Simulation summary

compound; space group; system; observed; theory; remark; result
Li2CuO2; Immm; -; volume = 9.62 Å³/atom (diffraction); r2SCAN meta-GGA; -; atomic volume 10 Å^3/atom
hexagonal Mg3BN3; -; compare: mixture; -; RPBE against the same mixture relaxed again; -; RPBE energy relative to the mixture of competing phases 16 meV atom⁻¹
Al2 Ir3 Ti3; P4/mmm; (110) face; -; r2SCAN meta-GGA; -; surface energy σ 2.1 J/m^2
In1 Sc1 Se2; R-3m; -; -; r2SCAN meta-GGA; -; "density ρ 5.17 g/cm^3; decomposition energy (negative if stable) 40 meV atom⁻¹; energy of cohesion 4.23 eV atom⁻¹"
Co3 Fe2 Ge1; P-3m1; (01-12) face; -; r2SCAN meta-GGA; -; surface energy σ 2.2 J/m^2
C1 Ta3; R-3m; -; -; DFT (PBEsol); -; "density ρ 15.55 g/cm^3; decomposition energy (negative if stable) 100 meV atom⁻¹; D(E_F) 0.46 per eV per atom"
Co13 Ir2; P-1; B_{i}; -; r2SCAN meta-GGA; -; "binding energy of an extra boron atom to the host lattice -0.83 eV; relaxation volume of one B interstitial 4.4 Å^3; ΔM_tot of the cell on adding one B atom -1.7 Bohr magnetons"
Al1 Th2; I4/mcm; (321) face; -; r2SCAN+rVV10; -; surface energy σ 1.5 J/m^2
Al2 Mg1 S4; Fd-3m; -; -; r2SCAN meta-GGA; -; magnetic moment 0.0 μB per atom
Al6 Mn1; Cmcm; -; -; r2SCAN meta-GGA; -; "highest magnetic moment on any atom 1.62 Bohr magnetons; magnetisation μ_0M 0.00 T; unsigned degree of spin polarisation at E_F 0.00 %; energy gain of the FM state over the most stable alternative spin configuration -38 meV per magnetic atom"
Cs6 K7; P63/mmc; (10-10) face; -; r2SCAN+rVV10; -; electron work function 2.1 eV
Ni4 Si5; P63/mmc; (20-21) face, spin-unpolarized; -; r2SCAN meta-GGA; perhaps lowered by a distortion; surface energy σ 1.6 J/m^2
SrZrGeO5; C2/c; -; -; DD-r2SCANH with spin-orbit coupling; -; bandgap difference (lowest direct − fundamental, DD-r2SCANH) 0.00 eV
Hf2PdSb3; P-4m2; -; -; DFT (PBEsol); -; formation energy from the elements -0.5 eV atom⁻¹
Ge8 Mn3 O4 S24 Sr8 Zn1; I-4; -; -; HSE06 hybrid DFT; -; calculated band gap E_g 3.4 eV
Al2 As4 Ca3; C2/c; -; -; r2SCAN+rVV10; -; magnetic moment 0.0 μB per atom
Ni2 Re1; Immm; -; -; r2SCAN meta-GGA; -; average energy of a set of vacancies 1.94 eV
Cr1 Fe1 O6 Y2; P21/c; -; -; r2SCAN+U; -; atomic volume 11 Å^3/atom
HoCrB4; Pbam; -; -; HSE06 hybrid DFT; -; atomic volume 10 Å^3/atom
Gd1 Hg5; P-62m; (10-10) face; -; r2SCAN meta-GGA; -; electron work function 4.0 eV
Ag2 Ba1 Ge1 S4; I-42m; -; -; the study of doping limits (r2SCAN+rVV10, against HSE06's band edges); -; upper limit of the Fermi level under n-type doping, measured down from the CBM 0.92 eV
Ta2NbC2; R-3m; (01-15) surface, slab: large; -; r2SCAN meta-GGA; -; r²SCAN adsorption energy of F -2.019 eV
D019 MoRh3; P63/mmc; -; -; r2SCAN meta-GGA; -; magnetic moment 0.0 μB per atom
Zr4CuGe; P4/mcc; -; -; r2SCAN meta-GGA; -; bulk modulus 119 GPa